First-principles data

When tetragonal TaPtGe (space group P4/nmm) (pressure: 2 GPa) is calculated with LDA (VWN), the calculated energy band gap is 0.00 eV. When 4H-SiC (+1% isotropic strain within the (0001) plane) is calculated with GW (G0W0@PBE), the calculated energy band gap is 3.05 eV. Measurements on unstrained SiC (4H, P63mc) find a band gap of 3.26 eV (indirect). When rhombohedral In<sub>2</sub>Ga<sub>3</sub>N<sub>5</sub> (space group R3m) (ε<sub>biax</sub> = +2% in the (0001) plane, all other strains zero) is calculated with DFT-PBEsol (remark: doubtful: the gap is so narrow that the bands may be crossed or inverted), the calculated energy band gap is 0.13 eV. In experiments on In2Ga3N5 (alloy, P63mc), the band gap is 2.05 eV (film, optical transmission). When Ba3RhNbO7 (space group I4mm) (+1.2% biaxial strain in the (100) plane) is calculated with WC, the calculated energy band gap is 0.00 eV. We ran DFT-PBE on a 2D form of MoTe<sub>2</sub> and found that its calculated energy band gap is 1.01 eV. When orthorhombic Pb<sub>2</sub>HfTiO<sub>6</sub> (space group Amm2) is calculated with PBE0, the calculated energy band gap is 4.33 eV. When cubic Na<sub>3</sub>InF<sub>6</sub> (space group Fm-3m) is calculated with HSEsol, the calculated energy band gap is 6.92 eV. When triclinic La<sub>2</sub>NiSiO<sub>6</sub> (space group P-1) is calculated with HSEsol, the calculated energy band gap is 4.81 eV. When CaCdZn6S8 (space group P-42m) is calculated with PBE+D3(BJ), the calculated energy band gap is 2.13 eV. When Pt3S4Se2 (space group P-3m1) is calculated with DFT-PBE, the calculated energy band gap is 0.00 eV. We ran SCAN on FeS (space group P63/mmc) and found that its calculated energy band gap is 0.00 eV. In the lab, FeS (P-62c) shows a band gap of 0.1 eV (p-type). When A-La<sub>2</sub>O<sub>3</sub> is calculated with HSE06@PBE, the calculated energy band gap is 5.72 eV. Experimentally, it has a band gap of 5.7 eV. We ran r2SCANh on cubic cesium rubidium indium fluoride Cs2RbInF6 (space group Fm-3m) and found that its calculated energy band gap is 7.33 eV. We ran SCAN on rhombohedral CaAl<sub>2</sub>SnO<sub>6</sub> (space group R32) (pressure: 10 GPa) and found that its calculated energy band gap is 1.78 eV. We ran DFT (r2SCAN) on Hf3ZrN2 (space group Amm2) (at 15 GPa) and found that its calculated energy band gap is 0.00 eV. We ran hybrid DFT (HSE06) on C (space group Fd-3m) and found that its calculated energy band gap is 5.36 eV. Experiment gives C (Fd-3m) a band gap of 5.45 eV (diamond).